NbReSi4 in P-1 / PET-OMAD-S (machine-learned potential) / volume per atom 13.6 Å^3/atom
MgO in F-43m, (110) surface, 16.3 Å film / HSE06+D3(BJ) / valence band maximum below the vacuum level 6.66 eV; vs observed: MgO (Fm-3m): ionisation energy = 6.7 eV (MIES)
Fe3Co in Cmmm / PBEsol (remark: doubtful) / D(E) averaged from about 0.2 eV below to about 0.2 eV above E_F 0.736 states/eV per atom
Tl, (0001) film, about 14 Å thick, with Cd for the outermost Tl / SCAN / D(E) averaged from about 0.2 eV below to about 0.2 eV above E_F 0.621 states/eV per atom
RuPtNi2Si4 in Pm / PBEsol / D(E) averaged from about 0.4 eV below to about 0.4 eV above E_F 0.311 states/eV per atom
SnGe2SeTe2 in P3m1, (11-20) surface, 6.4 Å film / rSCAN (remark: doubtful: the cell's symmetry or starting geometry may have kept it from a lower structure) / electron affinity 4.31 eV
Hg4ZnSeTe4 in R3m / Stillinger-Weber (force field) / lowest zone-center optical phonon frequency (negative if imaginary) 22.33 cm^-1
SnSi2 in I-4m2, (100) surface, 6.1 Å film, hydrogen-capped / PBE0@PBE / calculated band-gap energy 2.32 eV
LaYRh6B2 in P4/mmm / PBE (remark: doubtful) / D(E) averaged from about 0.4 eV below to about 0.4 eV above E_F 0.567 states/eV per atom
fcc ruthenium, Co(Ru), 1 in 27 / PBE / cell parameter a 3.798 Å / average distance from the dopant site to its 12 nearest neighbors 2.679 Å / ΔV_atom/V_atom -0.756 %
Pb2CdS2Se in P3m1, neutral V(S) (next to 3 Cd and 3 Pb), 24-atom cell, from the pure elements / PBE / defect formation energy 2.18 eV
alpha-TiCl3 in R-3, sheet, 3 layers / PBE+D3(BJ) / magnetic moment per atom 0.25 μ_B/atom
2H-tungsten diselenide in P6_3/mmc, neutral W(Se), under +0.5% of biaxial strain in the (0001) plane, 24-atom cell / rev-vdW-DF2 (remark: doubtful: the run may have ended in a false, metastable or unconverged electronic or spin state) / total spin magnetic moment of the cell 0.100 μ_B / highest spin magnetic moment among all atomic sites 0.069 μ_B
Al2GaB3P6 in Cm / LDA / hole eff. mass (directional harmonic avg.) 0.316 m_0
Au2CuSn3 in P-3m1 / vdW-DF-cx / D(E) averaged from about 0.4 eV below to about 0.4 eV above E_F 0.329 states/eV per atom
GeSi4C in P3m1 / r²SCAN+rVV10 / D(E) averaged from about 0.4 eV below to about 0.4 eV above E_F 0.082 states/eV per atom
Mg5Hg3 in P6_3/mcm, neutral V(Mg) (5-fold site), 32-atom cell / SCAN / D(E) averaged from about 0.4 eV below to about 0.4 eV above E_F 0.324 states/eV per atom
MgAg3, slab model of the (111) surface, about 9 Å thick, with Li for the outermost Ag / PBEsol / mean nearest-neighbour distance 2.777 Å / thickness d from the bottommost to the topmost atom 7.056 Å / nearest-neighbor distance between a substituted site and the rest of the film 2.762 Å
β-gallium oxide, (100) facet, 11.9 Å film / PBEsol / electron affinity 4.86 eV; vs observed: electron affinity = 4 eV (single crystal, (100) face, photoemission spectroscopy)
low quartz (silica), (0001) facet, 5.5 Å film / PBEsol / slab thickness between the outermost nuclei 4.515 Å
bcc chromium, (110) facet, 10.0 Å film / optB88-vdW (remark: doubtful) / D(E) averaged from about 0.2 eV below to about 0.2 eV above E_F 0.976 states/eV per atom
NbMoS2Se2 in P-6m2, neutral Nb(Mo), 24-atom cell, from the pure elements / r²SCAN+D3(BJ) / defect formation energy -0.53 eV
Ge3Si in Pmn2_1 / PBE (remark: doubtful: it includes the strain energy of another functional's geometry) / formation energy from the elements 0.03 eV/atom
InAlSb2 in P-4m2, neutral V(Al), 32-atom cell / LAK / calculated widest DOS gap near the Fermi level E_F 0.876 eV / calculated HOMO-LUMO gap 0.000 eV